DFT results

Task: estimate the r2SCAN+rVV10 result for As3 Rb4 (space group No. 63).
Answer: average atomic basin volume of rubidium from Bader analysis 31.0 Å^3 and average atomic basin volume of arsenic from Bader analysis 42.6 Å^3

Q: What does r2SCAN with spin–orbit coupling give for C19H14N2O4 (space group No. 2)?
A: The VB spin splitting is 0.00 meV, the valence-band spin-splitting coefficient α is 0.00 eV Å, the SOC-induced conduction-band spin splitting is 0.00 meV and the SOC-induced spin-splitting parameter α (conduction band) is 0.00 eV Å.

Task: estimate the r2SCAN+rVV10 result for Br2 Cl4 K2 Pa1 (space group No. 139).
Answer: conduction-band density-of-states effective mass 8.2 mₑ, N_C (300 K) 5.9e+20 per cm³, energy distance to the next-lowest conduction band with the same spin orientation 0.01 eV, ΔE from CBM to opposite-spin CBM 0.45 eV, hole DOS effective mass 24 mₑ and valence band effective density of states N_v at 300 K 2.9e+21 per cm³

Q: What does r2SCAN with spin–orbit coupling give for Ag2 Eu1 S4 Si1 (space group No. 23)?
A: The μ₀M_spin is 0.47 T.

Task: estimate the r²SCAN result for titanium (space group No. 166).
Answer: wavelength at the reflectance minimum 410 nm and reflectivity at the dip 51 %

Task: estimate the r²SCAN result for Ge2 Hf1 O7 Pb1 (space group No. 5).
Answer: hole effective mass at 12° from [101] 1.4 mₑ, hole effective mass along the b axis 2.5 mₑ and hole effective mass at 10° from [10−1] 9.0 mₑ

Q: What does r²SCAN give for Au1 Y6 Zn5 (space group No. 65)?
A: The L* is 75, the CIELAB red-green coordinate a* is 1, the CIELAB b* is 1 and the CIELAB chroma C* is 1.

Task: estimate the r2SCAN+rVV10 result for Ag3 Cl6 I2 Sb1 (space group No. 12).
Answer: minimum antimony–chlorine bond distance d_min 2.43 Å and minimum silver–iodine bond distance d_min 2.79 Å

Q: What does r²SCAN give for SrIn2Sn3 (space group C2/c)?
A: The plasma frequency ω_p is 4.54 eV, the root-mean-square Fermi velocity is 6.67 ×10⁵ m/s, the λ × ρ_0 is 17.1 ×10⁻¹⁶ Ω m², the minimum plasma frequency is 3.85 eV, the maximum plasma energy ħω_p is 4.88 eV and the product of bulk resistivity and mean free path (ρ_0λ) along the optimal axis is 14.4 ×10⁻¹⁶ Ω m².

Q: What does r2SCAN+U give for barium chromate(V) (space group No. 9)?
A: The G is 34.9 GPa, the elastic modulus is 91.1 GPa, the Poisson's ratio σ is 0.31, the crystal density is 5.24 g/cc, the inverse volume compressibility is 77.8 GPa and the universal anisotropy is 0.28.
In the lab, Ba3Cr2O8 (hexagonal, R-3m) shows a density of 5.25 g/cm³ (298 K).

Task: estimate the r²SCAN result for gallium fluoride (space group No. 221).
Answer: atomic volume 13.3 Å³ per atom
When GaF3 (R-3c) is measured, the volume is 11.77 Å³/atom (293 K, diffraction).

Q: What does r²SCAN give for Ca1 O8 P2 Pt1 (space group No. 147)?
A: The energy spacing of the two uppermost valence bands is 0.11 eV.

Task: estimate the r2SCAN+rVV10 result for Au5 Sb3 Sr2 (space group No. 72).
Answer: Au 5d electron count per atom (filled states) 9.7, occupied Au 5d band center relative to the Fermi level -4.82 eV, Sb 5s electron count per atom (filled states) 1.8, occupied Sb 5s band center relative to the Fermi level -9.84 eV, Sb 5p electron count per atom (filled states) 3.9 and occupied Sb 5p band center relative to the Fermi level -3.63 eV

Task: estimate the r2SCAN+rVV10 result for Ge1 Nb2 Te4 (space group No. 14).
Answer: Ge 4s electron count per atom (filled states) 1.5, centroid of the occupied Ge 4s PDOS (E_VBM = 0) -9.10 eV, Ge 4p electron count per atom (filled states) 2.6, Nb 4d electron count per atom (filled states) 4.4, centroid of the occupied Nb 4d PDOS (E_VBM = 0) -2.65 eV and Te 5s electron count per atom (filled states) 1.8

Q: What does r²SCAN give for CuGePSe (space group R3m)?
A: The interband ε_2 at 3 eV is 10 and the interband ε_2 at 5 eV is 12.

Task: estimate the r²SCAN result for La1 Ni1 Pt1 Sn2 (space group No. 129).
Answer: interband ε_2 at 0.5 eV 45, interband ε_2 at 0.75 eV 31, interband ε_2 at 1 eV 23, interband ε_2 at 1.25 eV 20, interband ε_2 at 1.5 eV 16 and interband ε_2 at 2 eV 14